DFT results

Calculations on a two-dimensional structure of Sn3GeS8 (uniaxially strained by +1% along a shortest lattice vector) with r2SCAN yield a strain energy per atom of 0.833 meV per atom and a uniaxial membrane stress (negative in compression) of 0.740 N/m.
With GW (G0W0@PBE), we obtain for 3C-SiC (F-43m) ((110)-plane biaxial strain: +2.25%, cell clamped out of plane) a calculated energy gap of 2.0 eV. In experiments on unstrained SiC (3C, F-43m), the band gap is 2.2 eV (298 K).
Calculations on GaAs (ε_[111] = -4.5%, uniaxial) with MS2 yield a cell volume per atom of 22 Å³/atom. In the lab, unstrained GaAs (F-43m) shows a volume of 22.59 Å³/atom (diffraction).
Calculations on Pb2ZrTiO6 (Pmm2) (-1% biaxial strain in the (001) plane) with MACE-MPA-0 (machine-learned potential) (remark: doubtful: it relaxed to a cell whose proportions differ from the given one's by over 8%) yield a cell volume per atom of 15 Å³/atom.
With optB88-vdW, we obtain for C11b NbSi2 (I4/mmm) a softest optical mode frequency at q = 0 (negative if unstable) of 237.4 cm^-1.
With PW91, we obtain for GaInAg2O4 (P2/m) an electron band mass of 0.31 mₑ.
Calculations on Ti11MgSi8 (P4/m) ((001) plane strained biaxially by +1.6%) with r2SCAN yield a density of states within about 0.4 eV of the Fermi energy of 0.683 states/eV per atom.
Calculations on BiPtY (F-43m) (ε_[111] = +2%, uniaxial) with r2SCAN yield a cell volume per atom of 25 Å³/atom.
With PBE, we obtain for MnFeAs2O6 (Cm) (-0.5% biaxial strain in the (001) plane) a magnetic moment of 0.8 μB per atom.
Calculations on SiGe (P-3m1) with PBE yield a calculated energy gap of 0.5 eV. In the lab, Si0.5Ge0.5 (alloy, amorphous) shows an optical gap of 1.45 eV (film, hydrogenated a-Si,Ge:H, about 50 at.% Ge, glow discharge, Tauc plot).
With rev-vdW-DF2, we obtain for ZrTiSe4 (P-3m1) (cell parameters taken from HfZrSe4) a calculated energy gap of 0.0 eV.
With PET-OMat-S (machine-learned potential), we obtain for AlBNAs (R3m) (-2.25% biaxial strain in the (10-10) plane, other dimensions held) (remark: without LO-TO splitting) a highest phonon wavenumber at q = 0 (without LO–TO splitting) of 862 cm^-1.
With r2SCAN, we obtain for GaIn2P2As (Imm2) a cell volume per atom of 25 Å³/atom.
With SevenNet-0+D3(BJ) (machine-learned potential), we obtain for In8TeS3Se4 (P3m1) (ε_[1-100] = +2%, uniaxial) a cell volume per atom of 29 Å³/atom.
Calculations on ZnSiO3 (R32) with PBEsol yield a softest optical mode frequency at q = 0 (negative if unstable) of 87.18 cm^-1, a mean high-frequency relative permittivity of 3.901, a long-wavelength refractive index n∞ averaged over polarisation directions of 1.975 and an optical birefringence (extraordinary minus ordinary) of -0.052. As measured, ZnSiO3 (amorphous) has a refractive index of 1.65 (at 589 nm).
With vdW-DF-C09, we obtain for Al3B4N7 (Cm) (under 2 GPa pressure) a hole eff. mass (directional harmonic avg.) of 1.219 mₑ.